Computed values

- tetragonal Ag2BInS4 (I-4): DD-RSH-CAM calculated energy band gap 2.42 eV
- rhombohedral AlCrGaInO6 (R3), parallel spin alignment: HSE06 maximum spin magnetic moment on a single atom 2.428 μ_B
- SnBe3S3Se (Pmm2): PET-OMat-S (machine-learned potential) frequency of the lowest Γ-point optical mode (negative values denote imaginary frequencies) 35.69 cm-1
- Pb2AlNbO6 (Fm-3m), -1.2% uniaxial strain along [110]: HSE06 atomic volume 11.9 Å3/atom
- tetragonal ordered AlP0.2As0.4Sb0.4 (I-4m2), fixed Ga5PAs2Sb2 cell: rSCAN calculated energy band gap 1.20 eV
- orthorhombic MnS3Sc (Pnma): r²SCAN density of states within about 0.4 eV of the Fermi energy 0.192 states/eV per atom, spin polarization near E_F 98.60 %, maximum spin magnetic moment on a single atom 3.816 μ_B
- double perovskite Ba2YSbO6 (Fm-3m), +2.25% shear strain between [110] and [001]: HSE06+BSE refractive index n at 589 nm with electron-hole interaction 2.077
- orthorhombic Ge2Ni3RuSi2 (Amm2): LDA (remark: doubtful: it includes the strain energy of another functional's geometry) enthalpy of formation -0.35 eV/atom
- hexagonal Ge3V5 (P63/mcm), biaxially strained by -1.5% in the (0001) plane: r²SCAN (remark: doubtful) atomic volume 13.8 Å3/atom; vs measured: unstrained Ge3V5 (P63/mcm): volume = 14.23 Å³/atom (diffraction)
- La6GdSe8 (Fm-3m): HSE06 calculated energy band gap 0.00 eV
- Sc3ZrNi2 (P4/mmm), on the lattice of Sc3ZrPd2: SOGGA11 density of states within about 0.2 eV of the Fermi energy 1.169 states/eV per atom
- triclinic C22H10Cl4N2 (P-1), at a pressure of 4 GPa: r²SCAN+D3(BJ) (remark: doubtful) hole conductivity effective mass (directional harmonic mean) 1.394 m_0
- H2Zn2O3 (P-3m1): LDA (remark: doubtful: it includes the strain energy of another functional's geometry) enthalpy of formation -1.41 eV/atom
- trigonal C4Mo2TaW (P3m1), biaxially strained by -1% in the (0001) plane: PBEsol density of states within about 0.2 eV of the Fermi energy 0.337 states/eV per atom, total energy per atom referenced to zero strain 5.311 meV per atom, mean in-plane stress σ_∥ (positive = tensile) -8.113 GPa
- SmMn2Sn2 (I4/mmm): SevenNet-0 (machine-learned potential) (remark: not the ground state) atomic volume 22.0 Å3/atom
- tetragonal Ca7O2Sb3 (I4/mmm): PBEsol bulk modulus B 52 GPa